Computed values

Formula & Space group & Case & Theory & Remark & Cell volume per atom [Å^3/atom] & measured \\
\hline
hexagonal indium nitride & - & - & PET-MAD-S 1.6 (machine-learned potential) & - & 15.5 & volume = 15.39 Å³/atom (diffraction) \\
ordered Ga0.5Al0.5P0.25As0.75 & P-4m2 & biaxial ε_∥ = +1%, (001) plane & r²SCAN & - & 22.4 & - \\
PdAu & R-3m & biaxial ε_∥ = +2.25%, (0001) plane & SevenNet-l3i5 (machine-learned potential) & - & 17.2 & - \\
ordered Zn0.5Hg0.5Se0.75Te0.25 & Pm & -1.2% uniaxial deformation along [100] & r²SCAN & - & 27.3 & - \\
NaLaZr2O6 & Imm2 & biaxial ε_∥ = +3.6%, (001) plane & PBEsol & - & 13.9 & - \\
CaSnO2S & P4/mmm & - & PBE & - & 17.1 & - \\
In2GaAs3 & I-4m2 & - & PET-OMat-S (machine-learned potential) & - & 27.7 & - \\
ordered YGa1.5Al0.5N3 & Cm & - & AM05 & - & 13.0 & - \\
GeSiCSn & Pmm2 & - & r²SCAN & - & 18.1 & - \\
InGa3N4 & Pm & -2% uniaxial strain along [010] & PBE & - & 12.6 & - \\
GeSi2 & P3m1 & -2% uniaxial deformation along [0001] & PET-OMat-S (machine-learned potential) & - & 21.1 & - \\
orthorhombic potassium niobate & - & - & LDA & - & 12.5 & volume = 12.94 Å³/atom (diffraction) \\
L12 NbRu3 & Pm-3m & biaxial ε_∥ = -0.8%, (001) plane & PBE+D3(BJ) & - & 14.3 & - \\
LuLaRu6Sn4 & P6/mmm & under 3 GPa pressure & r²SCAN & doubtful & 19.3 & - \\
SnGe2C & P3m1 & - & r²SCAN+rVV10 & - & 19.2 & - \\
GeSiN2O & Cm & - & PET-OMat-S (machine-learned potential) & - & 13.2 & - \\
HfSSe & P-3m1 & - & LDA & - & 22.0 & - \\
LaZn2AlAs & P4/nmm & - & PBEsol & - & 19.8 & - \\
ordered Sn0.3Si0.7 & R3m & biaxial ε_∥ = -0.8%, (0001) plane & r²SCAN & - & 24.0 & - \\
ordered Hf0.5Zr0.5Ge2SiO8 & C2/m & biaxial ε_∥ = -1.5%, (001) plane & PET-MAD-S 1.6 (machine-learned potential) & - & 9.6 & - \\
Se2S & C2 & biaxial ε_∥ = -1%, (001) plane & r²SCAN+rVV10 & - & 25.7 & - \\
ScBiO3 & Cm & - & MACE-MPA-0 (machine-learned potential) & - & 14.3 & ScBiO3 (C2): volume = 13.73 Å³/atom (diffraction) \\
Ba2SrTi3O9 & Amm2 & biaxial ε_∥ = -1%, (001) plane & SevenNet-l3i5 (machine-learned potential) & - & 13.0 & - \\
magnesium metastannate & R32 & +1.2% uniaxial deformation along [11-20] & PBEsol & - & 11.4 & - \\